ZrMo5 (Cmmm); DFT-PBEsol; intrinsic resistivity at 300 K 7 micro-ohm cm
Al₂Mo₃Ru₃ (No. 155); DFT-r2SCAN; intrinsic resistivity at 300 K 48 micro-ohm cm
C₃Ta₃VW₂ (No. 156); DFT-PBEsol; intrinsic resistivity at 300 K 21 micro-ohm cm
N₄Nb₂RuTi (No. 164), in the unit cell of TiMo₂RuN₄; DFT-PBEsol; intrinsic resistivity at 300 K 76 micro-ohm cm
CdHf₄Rh (No. 123), in the unit cell of Hf₄RhIn; DFT-r2SCAN; intrinsic resistivity at 300 K 34 micro-ohm cm
LiAgZn2 (Fm-3m); DFT-PBEsol; intrinsic resistivity at 300 K 7 micro-ohm cm
Ta₂W₃Zr (No. 123); DFT-r2SCAN; intrinsic resistivity at 300 K 15 micro-ohm cm
HfN₄Zr₃ (No. 221); DFT-PBEsol; intrinsic resistivity at 300 K 11 micro-ohm cm
Co₂HfSi₂ (No. 139), ε_biax = -1.5% in the (100) plane; DFT-r2SCAN; intrinsic resistivity at 300 K 12 micro-ohm cm
palladium cobalt oxide delafossite; DFT-r2SCAN; intrinsic resistivity at 300 K 5 micro-ohm cm; vs lab value: resistivity = 2.6 μΩ cm (delafossite, in the basal plane, 300 K, transport)
LaSrMgIn (F-43m); DFT-PBEsol; intrinsic resistivity at 300 K 54 micro-ohm cm
GaNbPt₆ (No. 123); DFT-PBEsol (remark: doubtful); intrinsic resistivity at 300 K 42 micro-ohm cm
Ga₂MoTi₂ (No. 12); DFT-r2SCAN; intrinsic resistivity at 300 K 59 micro-ohm cm
Ir₂MgSc₃ (No. 123); DFT-PBEsol; intrinsic resistivity at 300 K 18 micro-ohm cm
cubic lutetium dihydride, sheared by +4.5% between the [001] and [110] axes; DFT-PBEsol; intrinsic resistivity at 300 K 12 micro-ohm cm; vs lab value: unstrained LuH2 (cubic fluorite, Fm-3m): resistivity = 9.3 μΩ cm (295 K, four-probe resistivity)
Ru₂ScZr (No. 225); DFT-PBEsol; intrinsic resistivity at 300 K 4 micro-ohm cm